Computed values

Crystal; Symmetry; Case; Method; Result; observed
(001)-oriented MgSnZr surface; P4/nmm; 7.8 Å slab; HSE06; calculated energy gap 0.00 eV; -
monoclinic O2Zr; P2_1/c; -; PBEsol; "lattice parameter a 5.131 Å; lattice constant b 5.215 Å; c-axis lattice parameter 5.297 Å; density 5.856 g/cm^3; average nearest-neighbor distance 2.084 Å; β angle of the conventional unit cell 99.58 degrees"; a = 5.147, b = 5.204, c = 5.313 Å (X-ray powder diffraction, on the paper's own axes), density 5.89 g/cm³ (monoclinic, 298 K)
(100)-oriented AgS2Sb surface; P4mm; 11.0 Å slab; PBEsol; conduction band minimum below the vacuum level 4.17 eV; -
Mg2O4SnZn; Pmm2; Cu_Zn defect, on 1 of 4 sublattice sites; r2SCAN+D3(BJ); energy of substitution 1.94 eV; -
(010)-oriented CdPbSnTe3 surface; Imm2; 9.4 Å slab; r²SCAN; "average nearest-neighbor distance 3.004 Å; film thickness measured between the outermost atomic centers 6.585 Å; separation of the closest pair of atoms 2.907 Å"; -
Ag3Cd; Pm-3m; -; PBEsol; density of electronic states g(E) within roughly 0.4 eV on either side of the Fermi level 0.262 states/eV per atom; -
Cd3SSeTe; Imm2; (100) surface, 8.7 Å film; WC; ionization potential (IP) 5.44 eV; -
(001)-oriented IrRh2 surface; I4_1/amd; 5.7 Å slab; r²SCAN; "average nearest-neighbor distance 2.637 Å; film thickness measured between the outermost atomic centers 3.703 Å; separation of the closest pair of atoms 2.626 Å"; -